Simulation summary

YAlGeO5 in Pbam, temperature: 300 by Boltzmann equation in the hybrid HSE06 => mean lattice thermal conductivity at 300 K by the Boltzmann equation in HSE06 10.09 W/(m K), lattice thermal conductivity in its worst direction at 300 K by the Boltzmann equation in HSE06 8.38 W/(m K), ratio of the best direction's lattice thermal conductivity to the worst's at 300 K by the Boltzmann equation in HSE06 1.36, mean width of the phonons, as a share of their frequency, at 300 K by the Boltzmann equation in HSE06 1.34 %, share of the lattice thermal conductivity that is tunnelling between modes at 300 K by the Boltzmann equation in HSE06 6.43 %
Ra₃TiTa₄O₁₅ in #7 by r2SCAN => density 8.68 g/cm³, energy above competing phases 8 meV/atom, cohesive energy 6.88 eV/atom
MgTiN2 in P2/c by r2SCAN => formation energy -1.56 eV per atom
CdSiAsP in I212121 by r2SCAN => shear modulus 38 GPa, Young's modulus 98 GPa
CsPb₁₂ in #139 by r2SCAN => resistivity at 300 K 110.2 μΩ cm
Ti₂VO₅ in #15 by HSE06 (remark: without scattering by spins, k-mesh untested) => lattice thermal conductivity along a at 300 K by the Boltzmann equation in HSE06 8.78 W/(m K), lattice thermal conductivity along b at 300 K by the Boltzmann equation in HSE06 8.17 W/(m K), lattice thermal conductivity along c at 300 K by the Boltzmann equation in HSE06 9.97 W/(m K), mean lattice thermal conductivity with one isotope of each element at 300 K by the Boltzmann equation in HSE06 9.02 W/(m K), lattice thermal conductivity in its best direction at 300 K by the Boltzmann equation in HSE06 10.05 W/(m K)
RbCu₂TaSe₄ in #40 by r2SCAN+rVV10 (remark: without LO-TO splitting) => highest zone-center phonon frequency 292 cm⁻¹
Sr₂AlSbO₆(001) surface in #87 by r2SCAN+rVV10 => surface energy 1.61 J/m²
orthorhombic PdSe2 in Pbca by HSE06 => calculated band gap 0.56 eV [lab value: band gap 0.5 eV (layered pentagonal, optical transmission and reflection)]
Cu2HgSnTe2Se2 in C2 by Boltzmann equation in r2SCAN+rVV10 => share of the lattice thermal conductivity that is tunnelling between modes at 300 K by the Boltzmann equation in r2SCAN 4.25 %, mean width of the phonons, as a share of their frequency, at 300 K by the Boltzmann equation in r2SCAN 3.36 %
Sc3PdGa3 in C2/m by r2SCAN => width of the hyperbolic range of photon energy 0.00 eV, chroma C* 8, lightness L* 76, redness a* 0.00, yellowness b* 8, least plasma energy over polarisations 1.82 eV
AlTa2O6 in P21/c, (20-1) surface by r2SCAN => surface energy 1.24 J/m²
Ag₃TaTe₄ in #215 by r2SCAN+rVV10 => volume 32.0 Å³ per atom
Mg₂MoO₄ in #91 by r2SCAN+U (remark: without scattering by spins) => lattice thermal conductivity along a at 300 K by the Boltzmann equation in r2SCAN+U 15.22 W/(m K), lattice thermal conductivity along b at 300 K by the Boltzmann equation in r2SCAN+U 15.22 W/(m K), lattice thermal conductivity along c at 300 K by the Boltzmann equation in r2SCAN+U 13.83 W/(m K), lattice thermal conductivity in its best direction at 300 K by the Boltzmann equation in r2SCAN+U 15.22 W/(m K), mean lattice thermal conductivity with one isotope of each element at 300 K by the Boltzmann equation in r2SCAN+U 15.26 W/(m K)
HoO(NO₃) in #39 by HSE06 (remark: 4f levels left out) => calculated band gap 4.49 eV
Hg2ZnSe3 in Cc by Boltzmann equation in r2SCAN+rVV10 => mean width of the phonons, as a share of their frequency, at 300 K by the Boltzmann equation in r2SCAN 8.38 %
BaZn2O3 in Cmc21 by HSEsol => calculated band gap 3.55 eV
Ti₂SnO₆ in #136 by r2SCAN => calculated band gap 2.06 eV
Y₂NiIn₈ in #123 by r2SCAN => shear modulus 30 GPa, Young's modulus 78 GPa
Ho₅NiPb₃ in #193, wavelength: 300, thickness: 10 by PBEsol, from the optical spectrum => plasma energy of the free electrons 2.34 eV
Cu₂In₂Se₃S(201̄) surface in #5 by r2SCAN+rVV10 => surface energy 0.59 J/m²
La₃YO₆(0001) surface in #148 by r2SCAN => surface energy 1.04 J/m²
AgMgGaSe₃ in #21 by an optimally tuned hybrid (PBE-based) => tuned share of exact exchange at short range 30.7 %, spread of the Wannier function that it's tuned on 2.32 Å²
BaMg₁₁Au in #12 by r2SCAN, from the optical spectrum => plasma energy of the free electrons 4.19 eV
AgZn₂GaS₄ in #31 by r2SCAN => volume 20.6 Å³ per atom
Li₂Ti₇Nb₆O₃₀ in #143 by HSE06 => calculated band gap 3.93 eV
Ca2Y2Al4O11 in Cm by DD-RSH-CAM with spin-orbit coupling => calculated band gap 7.34 eV
rocksalt SrTe by HSE06 => least vertical distance from the electrons' band to the next, near its edge, in HSE06, up to 5 eV 2.27 eV, greater of the two carriers' density-of-states masses in HSE06 0.884 mₑ
BiIrTe(100) surface in #198 by r2SCAN => surface energy 0.89 J/m²
As₄Se₃ in #62 by r2SCAN+D3 => strongest Raman line above 50 cm⁻¹ 235 cm⁻¹, scattering efficiency of the strongest Raman line above 50 cm⁻¹ 11750.9 10⁻⁹ per cm and steradian, scattering efficiency of all the Raman lines above 50 cm⁻¹, longitudinal ones aside 23183.0 10⁻⁹ per cm and steradian, share of the strongest Raman line in the spectrum's area 51 %, highest vibration at Γ, without the longitudinal shift 279 cm⁻¹
RbNb₄O₅F in #123 by r2SCAN => density 6.26 g/cm³, energy above competing phases -27 meV/atom, cohesive energy 6.32 eV/atom, states at Fermi level 0.18 per eV per atom
MnV2O5 in Cmcm, temperature: 300 by Boltzmann equation in PET-OMat, on a structure that the potential relaxed and DFT didn't (remark: without scattering by spins) => lattice thermal conductivity along b at 300 K by the Boltzmann equation in a learned potential 1.63 W/(m K), lattice thermal conductivity along c at 300 K by the Boltzmann equation in a learned potential 3.24 W/(m K)